L12 Pd₃Sn (Pm3̄m, no. 221); DFT (PBE); a-axis length: 4.039 Å; D_calc: 11.04 g/cm^3; avg. NN distance rNN: 2.856 Å [measured: a = 3.976 Å (single crystal, powder X-ray diffraction)]
2H-SiC (P63mc), started as wurtzite; PW91 (remark: doubtful: it includes the strain energy of another functional's geometry); relative energy E_rel (reference: R3m structure): -638.0 meV/atom
Cd₂HgZnS₄ (P3m1, no. 156), ε_biax = -1.6% in the (0001) plane; HSE06@PBE; calculated minimum direct band gap: 1.549 eV
ZrTi₃N₄ (R3̄m, no. 166), ε_biax = +0.8% in the (0001) plane; DFT (PBEsol); DOS within ~0.2 eV of EF: 0.396 states/eV per atom; E(ε) − E(0): 1.905 meV/atom; avg. in-plane stress (+ = tension): 3.999 GPa
Ni₂GeSi (Cm, no. 8); DFT-LDA; DOS within ~0.4 eV of EF: 0.280 states/eV per atom
Fe₂CoNi (R3m, no. 160); r2SCAN meta-GGA (remark: doubtful: it includes the strain energy of another functional's geometry); enthalpy of formation: 0.0 eV atom⁻¹
Ga₃AlN₄ (P3m1, no. 156); DFT-LDA (remark: doubtful: it includes the strain energy of another functional's geometry); enthalpy of formation: -1.0 eV atom⁻¹
TaBi₂SbO₁₀ (P4mm, no. 99), 3 GPa; WC; V/N: 21 A^3/atom
TiWO₅ (Pm, no. 6), -2.4% [001] uniaxial strain; DFT (PBEsol); distance from W to its farthest first-shell neighbor: 2.115 Å; mean strain normal to the load axis: 0.395 %
LaFe₂P₂ (I4/mmm, no. 139), (001)-plane biaxial strain: +1.6%, cell clamped out of plane; r2SCAN meta-GGA; DOS within ~0.2 eV of EF: 0.676 states/eV per atom
W₂MoSi₆ (C222, no. 21), -0.75% [100] uniaxial strain; DFT (PBEsol); a-axis length: 4.545 Å; b-axis length: 7.947 Å; unit-cell parameter c: 6.612 Å; D_calc: 8.791 g/cm^3; avg. NN distance rNN: 2.558 Å; shortest center-to-vertex distance in the Mo coordination polyhedron: 2.565 Å
indium monoselenide (P6₃/mmc, no. 194), at the lattice parameters of InTe; DFT (PBEsol); calculated VBM–CBM gap: 0.0 eV [measured: unstrained InSe (phase not stated): band gap = 1.32 eV (0 K)]
AgPS₂ (R3̄, no. 148); PET-MAD-S 1.6 (machine-learned potential) (remark: without LO-TO splitting); highest Γ-point phonon frequency: 469 cm-1
tin diselenide, nanosheet; MACE-MPA-0 (machine-learned potential); min. optical phonon freq. at Γ (imag. as negative): 111.6 cm-1
Ni7Au (Fm-3m), on the lattice of CuNi7; r2SCAN meta-GGA; net spin moment: 0.6 μB/atom
WPCl (P6̄m2, no. 187); DFT (PBEsol); DOS within ~0.2 eV of EF: 0.672 states/eV per atom